First-principles data

With DFT-PBEsol, we obtain for TaTi2 (Fd-3m) a density of states within about 0.2 eV of the Fermi level of 1.817 states/eV per atom, a spin polarisation near the Fermi level of 6.07 %, a shear modulus (Hill average) of 8.84 GPa, a Young's modulus (Hill average) of 25.97 GPa, an elastic constant C11 of 172.4 GPa and an elastic constant C12 of 119.9 GPa. With r²SCAN+D3(BJ), we obtain for ordered SnS1.5Se0.5 (P3m1) (+1% equibiaxial strain in (0001)) a theoretical smallest direct gap of 1.474 eV. With r²SCAN+D3(BJ), we obtain for C23H6F10O2S2 (P-1) (at 2 GPa) an electron effective mass of 5.25 electron masses. With MACE-MPA-0 (machine-learned potential), we obtain for Hg2SiTe4 (I-42m) a formation energy of -0.1 eV per atom. As measured, BaTi2O5 (C2) has an optical gap of 3.4 eV (roughly, at an unstated temperature, from the optical absorption edge, on a single crystal). With GW (G0W0 from r²SCAN), we obtain for BaTi2O5 (Pnma) a theoretical band gap of 4.8 eV. Calculations on WInO4 (P-3m1) (-3% biaxial strain in the (10-10) plane) with DFT-HSE06 yield a volume of 18 Å³ per atom. With DFT-r2SCAN, we obtain for YB (Cmcm) a volume of 18 Å³ per atom. Calculations on In4NP3 (P3m1) with DFT-r2SCAN yield a volume of 23 Å³ per atom. With r²SCAN+rVV10, we obtain for Y3Ni4Sn4 (Immm) a formation energy of -0.6 eV per atom. With HSE06+D3, we obtain for C8H2F4S4 (C2/m) (at 4.5 GPa) a volume of 13 Å³ per atom. Calculations on Ir2AgCu3Al2 (R3m) with DFT-PBEsol yield a density of states within about 0.2 eV of the Fermi level of 0.442 states/eV per atom. Calculations on Ag2PbSiO4 (I-4) (at 4 GPa) with DFT-PBEsol yield a volume of 14 Å³ per atom. Calculations on ZrGaAl2 (P4/mmm) with MACE-MPA-0 (machine-learned potential) yield a lowest optical phonon at the zone centre (negative if imaginary) of 126.4 cm⁻¹. Calculations on SrPbSn2O6 (I-42m) (+3% equibiaxial strain in (100)) with DFT-PBEsol yield an onset of strong absorption (10 per μm) of 3.016 eV, a reflectance at 589 nm of 21.06 %, a refractive index at 589 nm of 2.694, an extinction coefficient at 589 nm of 0.063, a refractive index at 193 nm of 1.988 and an extinction coefficient at 193 nm of 1.236. With SOGGA11, we obtain for V2Au3Zn (P4/mmm) (remark: not the ground state; doubtful) a volume of 16 Å³ per atom. With N12, we obtain for Zn3GeS4 (Pmm2) a volume of 21 Å³ per atom.